[HSE] RbAg2RhF6 [R-3], +0.8% biaxial strain in the (11-20) plane: theoretical smallest direct gap = 3.805 eV
[r²SCAN] In6PAs5 [P-4m2]: theoretical smallest direct gap = 0.224 eV
[HSE] Ta2Se5 [C2/c, no. 15]: theoretical smallest direct gap = 0.535 eV
[HSE06+D3(BJ)] CdSn3O4 [Amm2, no. 38] (remark: doubtful): theoretical smallest direct gap = 1.880 eV
[HSE] 15R-SiC, +1.6% strain along [11-20], no Poisson relaxation: theoretical smallest direct gap = 4.241 eV, energy relative to the unstrained cell = 4.213 meV/atom, uniaxial stress, positive in tension = 8.089 GPa [experiment: unstrained SiC (3C, F-43m): smallest direct gap 6.0 eV (298 K)]
[HSE] Cu2AlGaTe4 [I-4, no. 82]: theoretical smallest direct gap = 1.679 eV [experiment: Cu2AlGaTe4 (alloy, I-42d): band gap 1.45 eV (nanostructure)]
[HSE] LiBiS2 [R-3m, no. 166], biaxial ε_∥ = -0.75%, (0001) plane: theoretical smallest direct gap = 2.069 eV
[HSE] B4AlN2As3 [R3m, no. 160] (remark: doubtful): theoretical smallest direct gap = 0.408 eV
[HSE] Na2BaO2 [P-3m1]: theoretical smallest direct gap = 4.377 eV
[GGA-PBEsol] Cs2RbInF6 [R-3, no. 148]: theoretical smallest direct gap = 5.695 eV
[rVV10] NaCu3S2 [P-3m1, no. 164]: theoretical smallest direct gap = 1.065 eV
[HSE] ScIn2AlO6 [C2/m]: theoretical smallest direct gap = 3.244 eV, hole mass (harmonic mean over directions) = 1.495 m_e
[r²SCAN] LiYPdGe [F-43m, no. 216], lattice fixed to that of LiYPdSn: theoretical smallest direct gap = 0.762 eV
[DD-RSH-CAM] cinnabar-type CdTe [P3_121, no. 152], +0.5% axial strain in the [1-100] direction: theoretical smallest direct gap = 1.024 eV [experiment: unstrained CdTe (F-43m): band gap 1.45 eV (bulk)]
[r2SCAN+D3(BJ)] rhombohedral Bi2Te3 [R-3m, no. 166], at p = 1.5 GPa: theoretical smallest direct gap = 0.566 eV [experiment: Bi2Te3 (R-3m) at ambient pressure: smallest direct gap 0.18 eV]
[B3LYP] CsBe4P2As [P4/mmm, no. 123]: theoretical smallest direct gap = 2.286 eV
[GLLB-SC] MgTe [F-43m, no. 216]: theoretical smallest direct gap = 4.484 eV [experiment: band gap 3.6 eV]
[HSE] CsBaF3 [R3c, no. 161]: theoretical smallest direct gap = 7.604 eV
[DD-RSH-CAM+SOC] Hf2PtS4Se2 [C2/m, no. 12]: theoretical smallest direct gap = 1.736 eV
[DD-r2SCANH] Hf3TiRh4P4 [P-43m, no. 215]: theoretical smallest direct gap = 1.779 eV
[r²SCAN] ordered ZnSe0.5Te0.5 [R3m, no. 160], biaxial ε_∥ = +1%, (0001) plane: theoretical smallest direct gap = 1.038 eV [experiment: unstrained ZnSe0.5Te0.5 (alloy, F-43m): band gap 2.3 eV]
[DD-PBE0] ZnSiN2 [P3m1, no. 156], +1.5% axial strain in the [11-20] direction: theoretical smallest direct gap = 2.011 eV
[HSE] CdPb2SeTe2 [I-4m2, no. 119], lattice fixed to that of CdHg2SeTe2: theoretical smallest direct gap = 0.790 eV
[DD-r2SCANH] InVO4-III, biaxial ε_∥ = +1.5%, (100) plane: theoretical smallest direct gap = 5.901 eV